compound  space group  functional  cell volume per atom [Å3/atom]  experiment
EuVO4  I41/amd  optB88-vdW  14  -
KNb3O8  Cmcm  r2SCAN+D3  15  volume 14.91 Å³/atom (diffraction)
BaGa4Se7  Pc  vdW-DF2  30  volume 26.01 Å³/atom (93 K, diffraction)
Na$_3$WO$_4$Cl  P4/nmm  PBE0  17  volume 16.83 Å³/atom (293 K, diffraction)
CsBiGeS$_4$  P2$_1$/c  SCAN  29  volume 28.72 Å³/atom (153 K, diffraction)
α-Mg3Bi2  P-3m1  HSEsol  27  -
Cs2Hg3S4  Ibam  revPBE+D3  30  volume 29.19 Å³/atom (293 K, diffraction)
Y$_5$Pb$_3$  P6$_3$/mcm  PBE  30  -
NaCaB$_5$O$_6$(OH)$_6$·5H$_2$O  P-1  rVV10  8  volume 8.61 Å³/atom (diffraction)
KEuPSe$_4$  P2$_1$/m  optB86b-vdW  29  volume 29.30 Å³/atom (173 K, diffraction)
Heusler Pd2HfAl  Fm-3m  PBE  17  -
ytterbium phosphide  Fm-3m  rVV10  22  volume 21.39 Å³/atom (diffraction)